At the DFT-LDA level, Pb3Se2Te (P-3m1) shows an atomic volume of 29.1 Å3/atom. According to r²SCAN, Sr2CdO3 (Immm) has an atomic volume of 15.8 Å3/atom. At the r²SCAN level, MgGa2HfO6 (R3) shows an atomic volume of 10.5 Å3/atom. According to DFT-LDA, CaO3 (Aea2) has an atomic volume of 11.4 Å3/atom. According to HSE, hexagonal FeGe (P6/mmm) (-3.6% uniaxial strain along [1-100]) has an atomic volume of 15.3 Å3/atom. Measurements on unstrained FeGe (P213) find a volume of 12.89 Å³/atom (diffraction). At the r²SCAN level, Zn2Si (Fm-3m) (+1% biaxial strain in the (001) plane) shows an atomic volume of 16.7 Å3/atom. According to GGA-PBEsol, TaMnIrAl (F-43m) (-0.75% uniaxial strain along [111]) has an atomic volume of 13.9 Å3/atom. According to mBEEF, HfZrMoRh (P4mm) (at 3 GPa) has an atomic volume of 17.2 Å3/atom. According to r2SCAN-L, beta-Ti3Au (Pm-3n) has an atomic volume of 16.6 Å3/atom. As measured, Ti3Au (Pm-3n) has a volume of 16.54 Å³/atom (diffraction). At the r²SCAN level, VPtGa (P63/mmc) (remark: not the ground state; doubtful) shows an atomic volume of 14.3 Å3/atom. At the rev-vdW-DF2 level, TeSe2 (C2/m) (-4.5% biaxial strain in the (100) plane) shows an atomic volume of 29.9 Å3/atom. According to DFT-LDA, ordered VS1.5Te0.5 (P3m1) (remark: doubtful) has an atomic volume of 17.7 Å3/atom. At the GGA-PBEsol level, RbLiS (P4/nmm) shows an atomic volume of 23.0 Å3/atom. In experiments on it, the volume is 23.67 Å³/atom (diffraction). According to r²SCAN, ordered Sc0.5Ga0.5N (R-3m) (at 2.5 GPa) has an atomic volume of 10.3 Å3/atom. At the r²SCAN level, ThSiSe (I4/mmm) shows an atomic volume of 23.7 Å3/atom. At the AM05 level, ordered Mg0.4Zn0.6S0.6Te0.4 (R3m) (+2% uniaxial strain along [1-100]) shows an atomic volume of 24.9 Å3/atom. At the GGA-PBEsol level, RuFeP4 (P2/m) shows an atomic volume of 13.3 Å3/atom. At the vdW-DF-cx level, InGa2N2As (P3m1) (at 15 GPa) shows an atomic volume of 14.9 Å3/atom. According to PET-OMAD-S (machine-learned potential), PbZnSe2 (P63mc) has an atomic volume of 29.1 Å3/atom. According to DFT-LDA, 3R-MoS2 (R3m) has an atomic volume of 16.8 Å3/atom. As measured, MoS2 (R3m) has a volume of 17.61 Å³/atom (diffraction). At the optB88-vdW level, orthorhombic GeS (Pnma) shows an atomic volume of 22.1 Å3/atom. As measured, it has a volume of 20.48 Å³/atom (diffraction). According to r2SCAN+rVV10, La2Zr2O5Te2 (I4/mmm) (at 9 GPa) has an atomic volume of 18.7 Å3/atom. At the GGA-PBEsol level, In3Ga2AlSb6 (P3m1) shows an atomic volume of 31.7 Å3/atom. At the GGA-PBEsol level, W3Hg (Pm-3n) shows an atomic volume of 16.3 Å3/atom.